Volume: theory against experiment

C19H16N2OS (P1): measured: 9.97 Å³/atom (100 K, diffraction) | calculated: r2SCAN+rVV10 9.58 Å³/atom
LuPS4 (P21/c): measured: 22.95 Å³/atom (diffraction) | calculated: r2SCAN+rVV10 22.9 Å³/atom
NaTiSi2O6 (C2/c): measured: 10.93 Å³/atom (240 K, diffraction); 10.93 Å³/atom (220 K, diffraction); 10.95 Å³/atom (298 K, diffraction); 10.94 Å³/atom (260 K, diffraction) | calculated: r2SCAN+U 11.04 Å³/atom; DFT-r2SCAN 10.96 Å³/atom; MACE-MPA-0 (machine-learned potential) 11.36 Å³/atom; DFT-PBE 11.17 Å³/atom
Ni3Mo2O8(SeO3) (P-1): measured: 11.78 Å³/atom (293 K, diffraction) | calculated: r2SCAN+U 11.79 Å³/atom